We ran r2SCAN on Ca3PN in Pm-3m and found that its formation enthalpy is -1.2 eV atom⁻¹. We ran r2SCAN on a random solid solution of La0.625Sc0.375VO4 in I41/amd, tetragonal and found that its formation enthalpy is -3.2 eV atom⁻¹. When MgCdGe2As4 in I-4, tetragonal is calculated with r2SCAN+rVV10, the formation enthalpy is -0.2 eV atom⁻¹. When ZrSnSe3S in Pmn21, orthorhombic is calculated with r2SCAN+rVV10, the formation enthalpy is -1.0 eV atom⁻¹. We ran r2SCAN+rVV10 on Bi3AsTe3 in P21/m, monoclinic and found that its formation enthalpy is -0.1 eV atom⁻¹. We ran r2SCAN+rVV10 on W2Se3S in P-6m2, hexagonal and found that its formation enthalpy is -0.7 eV atom⁻¹. When a random solid solution of Ge0.738Si0.262O2 in P42/mnm, tetragonal is calculated with r2SCAN, the formation enthalpy is -2.1 eV atom⁻¹. When a random solid solution of LaV0.5Y0.5O3 in Pnma, orthorhombic is calculated with r2SCAN+U, the formation enthalpy is -3.5 eV atom⁻¹. When In3SeF7 in P3m1, trigonal is calculated with r2SCAN+rVV10, the formation enthalpy is -2.4 eV atom⁻¹. When a random solid solution of Nb0.75Al0.25B2 in P6/mmm, hexagonal is calculated with r2SCAN, the formation enthalpy is -0.6 eV atom⁻¹. When Ruddlesden-Popper Sr2TiO4 in I4/mmm is calculated with r2SCAN, the formation enthalpy is -3.3 eV atom⁻¹. Measurements on it find a formation enthalpy of -2288 kJ/mol (298 K, Kubaschewski's thermochemical tables). When a random solid solution of ZnTi0.25Ge0.75O3 in R-3, rhombohedral is calculated with r2SCAN, the formation enthalpy is -2.0 eV atom⁻¹.